DFT results

GaBAsSb (Pmm2), uniaxial strain ε = +3% along [100]
functional: GGA-PBE
cell volume per atom: 21.5 Å³/atom

ordered InSe0.5S0.5, 2D form, in-plane strain: +2.4%, biaxial
functional: GGA-PBEsol
⟨d_NN⟩: 2.598 Å
distance between the outermost atomic planes: 5.144 Å
minimum first-shell distance around In: 2.556 Å
longest In–neighbour distance in the first coordination sphere: 2.773 Å

LaLi2In (Fm-3m), at 2 GPa
functional: RPBE+D3
lowest ω_opt(Γ) (< 0 if imaginary): 95.41 cm⁻¹

YAlO3 (R32), on the lattice of ScAlO3
functional: optB88-vdW
calculated bandgap: 4.88 eV

LiAu (R-3m)
functional: GGA-PBE
N(E) within ~0.2 eV of E_F: 0.300 states/eV per atom
mean Fermi velocity ⟨v_F⟩: 9.907 10⁵ m/s
energy per atom referenced to the P2/m structure: 67.01 meV per atom

MnFe2 (P-3m1)
functional: GGA-PBE
magnetic moment per atom: 1.68 μ_B/atom

Mg6HgTe7 (R3m)
functional: r2SCAN+D3(BJ)
hole effective mass (harmonic mean over directions): 0.293 m_0

ZrNbO4 (P-4m2)
functional: r²SCAN
remark: doubtful: it includes the strain energy of another functional's geometry
ΔE_f: -3.11 eV per atom

ordered Sc0.25In0.25Al0.5N (Cmmm)
functional: rev-vdW-DF2
calculated bandgap: 1.88 eV

SnCu5O6 (P3m1)
functional: PBE+U
calculated bandgap: 0.00 eV

LaZnSbO (P4/nmm)
functional: GGA-PBE
ΔE_f: -1.74 eV per atom

ordered Sc0.5Al0.5N (P3m1), ε_biax = +3% in the (0001) plane
functional: r²SCAN
calculated E_g^dir: 3.370 eV

WO3 (P-421m)
functional: r2SCAN+rVV10
cell volume per atom: 13.9 Å³/atom
measured: WO3 (P21/c): volume = 13.22 Å³/atom (diffraction)

Sc3TaO7 (C2221), ε_biax = -2% in the (001) plane
functional: GGA-PBE
cell volume per atom: 11.7 Å³/atom

NbTiSiGe (Pmmm)
functional: GGA-PBE
longest Ti–neighbour distance in the first coordination sphere: 2.993 Å

Sr2HfRuO6 (P4/mbm)
functional: DFT-LDA
calculated bandgap: 0.00 eV

Sr2YCo13B2 (P6/mmm)
functional: GGA-PBE
unit cell dimension a: 5.126 Å
lattice constant c: 10.63 Å

wurtzite InN (P63mc), ε_biax = +1.2% in the (0001) plane
functional: GFN1-xTB (tight binding)
lowest ω_opt(Γ) (< 0 if imaginary): 67.51 cm⁻¹

TiPt2NiSi4 (Pm), +2.4% biaxial strain in the (010) plane
functional: PET-OMat-S (machine-learned potential)
cell volume per atom: 14.8 Å³/atom

TiSiC2 (P3m1), ε_biax = +3% in the (0001) plane
functional: GGA-PBEsol
out-of-plane strain ε_⊥ for the (0001) orientation: -1.890 %

ordered AlSe0.5S0.5, 2D form, in-plane strain: +1%, biaxial
functional: r²SCAN
E_vac − E_VBM: 6.14 eV

Li2Sn2C3 (R3m), +0.8% biaxial strain in the (0001) plane
functional: r²SCAN
N(E) within ~0.2 eV of E_F: 0.322 states/eV per atom

SrCaHfPbO6 (F-43m)
functional: PW91
calculated bandgap: 2.57 eV

MnCo2Pd (P4mm)
functional: GGA-PBE
cell volume per atom: 12.9 Å³/atom